We ran DFT-r2SCAN on PbMg2Ca (P4/mmm) and found that its atomic volume is 28 Å^3/atom.
When ordered PbHf0.5Ti0.5O3 (Pmm2) ((001) plane strained biaxially by +0.8%) is calculated with PBE+U, the me* is 0.32 m0.
We ran PET-MAD-S 1.6 (machine-learned potential) on ordered Ga0.2Al0.8Sb (Imm2) ((100) plane strained biaxially by +1.5%) and found that its atomic volume is 30 Å^3/atom.
We ran DFT-r2SCAN on ordered SrGa1.5Al2.5 (P2) (remark: doubtful: it includes the strain energy of another functional's geometry) and found that its formation energy per atom is -0.4 eV/atom.
We ran DFT-PBEsol on MnCdSeTe (Cm) ((001) plane strained biaxially by -1.5%) and found that its maximum first-shell bond length around tellurium is 2.783 Å and its out-of-plane strain ε⊥ for the (001) orientation is 1.605 %.
When NiPtFeMn (Pmmm) is calculated with TPSS (remark: not the ground state), the net spin moment is 1.4 Bohr magnetons per atom.
We ran DFT-PBEsol on a 2D form of SnScSbTe4 (remark: doubtful) and found that its ionization potential (IP) is 4.4 eV.
When ordered Hf0.5Ti0.5O2 (I-4m2) ((100) plane strained biaxially by -2%) is calculated with DFT-PBE, the atomic volume is 13 Å^3/atom.
We ran PET-OMat-S (machine-learned potential) on silver antimony sulfide (Pmmm) ((001) plane strained biaxially by +2.4%) and found that its atomic volume is 26 Å^3/atom. As measured, unstrained AgSbS2 (C2/c) has a volume of 23.17 Å³/atom (diffraction).
When ice XI (water) is calculated with r2SCAN+D3(BJ), the calculated density is 1.053 g/cm3, the mean NN distance is 0.996 Å, the unit cell dimension a is 4.311 Å, the cell parameter along the b axis is 7.543 Å, the c is 6.987 Å and the minimum distance from H to any other atom is 0.996 Å. In experiments on H2O (Cmc21), the density is 0.92 g/cm³ (ice XI (orthorhombic)) and a = 4.502, b = 7.798, c = 7.328 Å (diffraction, on the paper's own axes).
When ordered Hf0.25Zr0.75O2 (Pm-3m) is calculated with DFT-HSE06, the theoretical lowest direct band-gap energy E_dir is 5.042 eV.
We ran DFT-PBEsol on hexagonal Gd2O3 (P-3m1) and found that its polycrystalline shear modulus in the Voigt-Reuss-Hill approximation is 49.49 GPa, its aggregate Young's modulus Y (VRH) is 133.3 GPa, its stiffness matrix element C11 is 246.1 GPa, its stiffness matrix element C12 is 144.2 GPa, its stiffness matrix element C13 is 99.39 GPa and its stiffness matrix element C33 is 170.0 GPa. Experimentally, Gd2O3 (monoclinic, C2/m) has a shear modulus of 58 GPa (polycrystal, 293 K, zero porosity, read from graph). Experimentally, Gd2O3 (phase not stated) has a Young's modulus of 124 GPa (ceramic, containing about 2% Tb, sintered at 1500 C).